Simulation summary

| compound | symmetry | system | method | remark | result | measured |
|---|---|---|---|---|---|---|
| KLi3H8N4 | I-4 | - | PBEsol | doubtful | harmonic mean of the directional hole effective masses 5.091 m_e | - |
| monoclinic W2ZnCdO8 | #3 | +3% uniaxial deformation along [010] | LDA | - | lattice constant a 4.727 Å; b 5.942 Å; cell length c 4.934 Å; density 8.070 g/cc; average nearest-neighbor distance 1.886 Å; min. Zn–1NN distance 2.022 Å | - |
| hexagonal Pb2W | #180 | - | PET-MAD-S 1.6 (machine-learned potential) | - | volume 22 Å³ per atom | - |
| monoclinic Ti2SiO6 | #5 | -1% uniaxial deformation along [001] | PBE | doubtful | harmonic mean of the directional hole effective masses 2.082 m_e | - |
| orthorhombic ZrSnGe2O8 | #25 | - | HSE06@PBE | - | calculated energy band gap 2.3 eV | - |
| diamond-cubic germanium | #227 | under 8 GPa | PET-MAD-S 1.6 (machine-learned potential) | - | modulus of rigidity (Hill average) 40.56 GPa; E_VRH 107.7 GPa; elastic stiffness constant C11 141.5 GPa; elastic stiffness constant C12 86.03 GPa; elastic stiffness constant C44 52.34 GPa | Ge (Fd-3m) at ambient pressure: shear modulus = 55.3 GPa, Young's modulus = 131.1 GPa (298 K), C44 = 66.8 GPa (single crystal, 298 K); Ge (cubic, Fd-3m) at ambient pressure: C11 = 129 GPa (single crystal, 298 K); Ge (diamond, Fd-3m) at ambient pressure: C12 = 48.26 GPa (single crystal, 298 K, adiabatic) |
| L12 TaIr3 | Pm-3m | - | PBE | - | volume 15 Å³ per atom | volume = 14.67 Å³/atom (diffraction) |
| tetragonal In5P2As2Sb | #119 | - | HSE06+D3(BJ) | - | calculated smallest valence-to-conduction band gap at the same k-point 0.585 eV | - |
| zinc-blende GaBi | F-43m | -1.6% uniaxial strain along [001] | MS2 | doubtful: the k-mesh, or the interpolation on it, may be too coarse | density of states within about 0.2 eV of the Fermi energy 0.099 states/eV per atom | - |
| Ge2SiN4 | Cc | -4.5% biaxial strain in the (010) plane | PBEsol | doubtful | harmonic mean of the directional hole effective masses 1.120 m_e; elastic strain energy 66.25 meV atom⁻¹ | - |
| ZrTi3O8 | P-4m2 | +1.5% uniaxial strain along [110], other dimensions held | PET-OMat-S (machine-learned potential) | - | elastic strain energy 2.303 meV atom⁻¹; uniaxial tensile stress (negative in compression) 3.914 GPa | - |
| orthorhombic WNb | #65 | - | SevenNet-l3i5 (machine-learned potential) | - | formation energy from the elements -0.1 eV/atom | - |
| orthorhombic WTaSi4 | #65 | - | PBEsol | - | maximum first-shell bond length around silicon 2.659 Å | - |
| platinum diselenide (PtSe2) | - | two-dimensional crystal | PBEsol+SOC | - | ionization potential (IP) 5.5 eV | - |
| Pb2BiTaO6 | Pmm2 | at 6 GPa | rev-vdW-DF2 | - | harmonic mean of the directional hole effective masses 0.605 m_e | - |
| tetragonal TiHfS4 | #115 | - | r2SCAN | doubtful: it includes the strain energy of another functional's geometry | formation energy from the elements -1.3 eV/atom | - |